Computed values

Crystal & Space group & Theory & Average volume per atom [A^3/atom] & measured \\
\hline
Li₄Mg₃Bi & Im-3m, no. 229 & GGA-PBEsol & 20.1 & - \\
LiErO2 & I41/amd & GGA-PBE & 12.8 & volume 12.53 Å³/atom (diffraction) \\